| compound | space group | case | functional | remark | result | measured |
|---|---|---|---|---|---|---|
| YTiO<sub>3</sub> | Pm-3m, No. 221 | - | PBEsol+U | doubtful: it includes the strain energy of another functional's geometry | total energy with respect to the R-3c structure 255.1 meV atom⁻¹ | - |
| WC-type tantalum mononitride | - | - | AM05 | - | mean atomic volume 10.6 Å3/atom | volume 10.78 Å³/atom (diffraction) |
| ordered Bi<sub>2</sub>Se<sub>1.5</sub>Te<sub>1.5</sub> | - | freestanding sheet | WC | doubtful: it includes the strain energy of another functional's geometry | E<sub>form</sub> -0.27 eV per atom | - |
| Cs<sub>2</sub>CaH<sub>2</sub>Cl<sub>2</sub> | P4/mmm, No. 123 | with the lattice vectors of Rb<sub>2</sub>CaH<sub>2</sub>Cl<sub>2</sub> | PBE+D4 | doubtful | orientationally averaged effective hole mass (harmonic average) 3.546 m_e | - |
| Ca<sub>2</sub>TiSnO<sub>6</sub> | P4/mmm, No. 123 | - | PBE | doubtful | orientationally averaged effective hole mass (harmonic average) 1.186 m_e | - |
| indium monoselenide (InSe) | - | freestanding sheet, under an in-plane biaxial strain of +2.4% | rSCAN | - | E<sub>vac</sub> − E<sub>CBM</sub> 4.78 eV | - |
| CrMoN<sub>2</sub> | Pmm2, No. 25 | (001) in-plane biaxial strain of -1% | PBEsol | - | largest N–ligand distance in the first coordination shell 2.112 Å; strain perpendicular to the (001) plane 0.622 % | - |
| K2SnBr6 | P21/c | -0.5% biaxial strain in the (001) plane | r2SCAN+rVV10 | doubtful | orientationally averaged effective hole mass (harmonic average) 3.758 m_e | - |
| CaPbZr<sub>2</sub>S<sub>6</sub> | Pmm2, No. 25 | - | HSE06@PBE | - | calculated minimum direct band gap 1.974 eV | - |
| Ti<sub>2</sub>HfMoSi<sub>4</sub> | Pmm2, No. 25 | - | PET-OMat-S (machine-learned potential) | - | E<sub>form</sub> -0.40 eV per atom | - |
| D022 NbPd<sub>3</sub> | I4/mmm, No. 139 | +1.6% equibiaxial strain in (100), other strain components zero | PET-OMat-S (machine-learned potential) | - | energy relative to the unstrained structure 10.15 meV atom⁻¹; direction-averaged in-plane stress σ<sub>ip</sub> (positive for tension) 6.123 GPa | - |
| dhcp copper | - | [11-20] axis strained uniaxially by +1.5% | PET-OMat-S (machine-learned potential) | - | mean atomic volume 11.8 Å3/atom | unstrained Cu (Fm-3m): volume 11.60 Å³/atom (diffraction) |
| NiAs<sub>2</sub>O<sub>4</sub> | P4<sub>2</sub>/mbc, No. 135 | - | r2SCAN | - | maximum spin magnetic moment on a single atom 1.680 μB | - |
| MgZnO2 | R-3m | +2.4% biaxial strain in the (0001) plane, other dimensions held | PBEsol | - | lowest zone-center optical phonon frequency (negative if imaginary) 142.9 cm⁻¹ | - |
| In<sub>3</sub>PSb<sub>2</sub> | I4/mmm, No. 139 | [001] axis strained uniaxially by +1.6% | PBE | - | a-axis lattice constant 4.196 Å; cell length c 18.26 Å; ρ 6.396 g/cm^3; average nearest-neighbor distance ⟨d<sub>NN</sub>⟩ 2.846 Å; distance from phosphorus to the closest atom in its first coordination shell 2.706 Å; largest P–ligand distance in the first coordination shell 2.967 Å | - |
| CeAuSn | P6<sub>3</sub>mc, No. 186 | [0001] axis strained uniaxially by +2% | MS2 | - | electronic density of states near the Fermi level (within about 0.2 eV) 2.023 states/eV per atom; spin polarization ratio near the Fermi energy 95.61 %; maximum spin magnetic moment on a single atom 0.782 μB | - |